DFT results

## (11-20)-oriented ordered Mg0.2Zn0.8S0.6Te0.4 surface [R3m, #160], 8.0 Å film
PBEsol results
ionization potential: 5.63 eV

## Ba3Co4Ge4 [I-43m], neutral Co-on-Ge antisite, 33-atom cell, from the pure elements
SOGGA results
remark: doubtful: it includes the strain energy of another functional's geometry
defect formation energy: 3.01 eV

## (11-20)-oriented Ta2N surface [P-31m, #162], 5.3 Å film
r²SCAN results
density of states within about 0.2 eV of the Fermi level: 0.873 states/eV per atom

## In4GaScN6 [Pmm2, #25]
PBEsol results
energy of formation: -0.39 eV per atom

## (100)-oriented MgZn2S2Te surface [Imm2, #44], 8.0 Å film
TASK results
electron affinity: 2.31 eV

## W2VReS8 [Pmm2, #25], neutral W monovacancy (site 2 of 2), 24-atom cell, from the pure elements
SCAN+rVV10 results
remark: doubtful: it includes the strain energy of another functional's geometry
defect formation energy: 6.40 eV

## quaternary Heusler MnRhCoSn
PBEsol results
lattice constant a: 6.076 Å
density: 9.935 g/cm³
mean distance to the nearest neighbour: 2.631 Å
shortest distance between two atoms: 2.631 Å
experiment: a = 6.149 Å (powder XRD)

## ScSbSe [P4/nmm, #129]
PET-OMAD-S (machine-learned potential) results
volume: 22.3 Å³ per atom

## Mn3WO6 [R-3], neutral W vacancy (site 2 of 2), 40-atom cell
PBEsol+SOC results
remark: not the ground state
net spin moment of the cell: 53.96 μB
largest spin moment on one atom: 4.299 μB
largest orbital moment on one atom, in size: 0.039 μB

## CsNbP2O8 [C2/m, #12]
HSE06 results
calculated widest gap near the Fermi level: 4.329 eV
calculated gap between filled and empty levels: 4.329 eV

## Mg2SeI2 [R-3m, #166]
rMS-RPBEl results
mean electron mass: 0.45 electron masses

## Ba2Mg3Si4 [P-1, #2], Ga atom occupying a Si lattice site (site 2 of 4), 1 in 16
r²SCAN+SOC results
density of states within about 0.4 eV of the Fermi level: 0.228 states/eV per atom

## (11-20)-oriented Ag2Cu5 surface [R-3m, #166], 5.3 Å film
r²SCAN+D3(BJ)-ATM results
work function: 4.28 eV

## (10-10)-oriented Nb2RhAl3 surface [P63/mmc, #194], 9.0 Å film
HSE06 results
work function: 3.87 eV

## NpAl2 [Fd-3m, #227], Sr atom occupying a Np lattice site, 12.5% Sr
MGGAC results
density of states within about 0.4 eV of the Fermi level: 0.837 states/eV per atom
spin polarisation near the Fermi level: 33.16 %
net spin moment of the cell: 27.62 μB
largest spin moment on one atom: 3.983 μB

## NiC2N2SeS [Cm, #8]
r²SCAN+rVV10 results
volume: 16.4 Å³ per atom

## PbN3Br [Pnma], (010) surface, 8.4 Å film
HSE06 results
ionization potential: 6.74 eV

## ScTe [P63/mmc, #194], Sn atom occupying a Sc lattice site, 6.25% Sn
r²SCAN+SOC results
density of states within about 0.4 eV of the Fermi level: 0.641 states/eV per atom

## K2TiWN4 [I-4], neutral Ti-on-K antisite (site 1 of 2), 40-atom cell, from the pure elements
r²SCAN results
defect formation energy: 3.28 eV

## Hf3Zr3MnSn2 [P31m, #157], neutral Mn-on-Zr antisite, 27-atom cell, from the pure elements
PBEsol results
defect formation energy: 1.51 eV

## Mo5RuIrAl [Pmm2, #25], neutral Ir-on-Ru antisite, 32-atom cell
HSE06 results
density of states within about 0.4 eV of the Fermi level: 0.437 states/eV per atom

## (10-10)-oriented ScGaO3 surface [P63/mmc, #194], 11.4 Å film
HSE06 results
calculated band gap: 2.61 eV

## Hf2TiSiO8 [I-4m2, #119], Sb atom occupying a Ti lattice site, 1 in 4
HSE06 results
remark: doubtful: it includes the strain energy of another functional's geometry
substitution energy: 8.13 eV

## Au3Zn8 [C2/m, #12]
HSE06 results
volume: 15.2 Å³ per atom

## Li2CaAg2As2 [R-3m, #166]
GAM results
calculated band gap: 0.00 eV

## alpha-PbO2-type GeO2, Mg atom occupying a Ge lattice site, 1 in 8
r²SCAN results
calculated widest gap near the Fermi level: 2.497 eV
calculated gap between filled and empty levels: 0.000 eV
experiment: undoped GeO2 (rutile, P42/mnm): band gap 4.68 eV (10 K, optical absorption)

## GdVO4 [I41/amd], (100) surface, 3.6 Å film
PET-OMat-S (machine-learned potential) results
surface energy: 0.58 J/m²

## (110)-oriented rock-salt AmP surface, 8.0 Å film
HSEsol results
calculated band gap: 0.00 eV

## (010)-oriented SrMg5In2 surface [Immm, #71], 4.3 Å film
HSE06 results
work function: 3.14 eV

## Y5RhAu4 [P4/mmm], (101) surface, 10.3 Å film
vdW-DF results
remark: doubtful
density of states within about 0.2 eV of the Fermi level: 0.751 states/eV per atom

## MgZnGa [C2/m, #12], neutral Ar at an interstitial site, 24-atom cell, from the pure elements
r²SCAN+SOC results
remark: doubtful: it includes the strain energy of another functional's geometry
defect formation energy: 4.26 eV

## WCr3 [Fm-3m], neutral Cr vacancy (next to 8 Cr), 32-atom cell
r²SCAN results
mean outward shift of the defect site's first shell of neighbours: 0.020 Å
largest shift of a host atom: 0.033 Å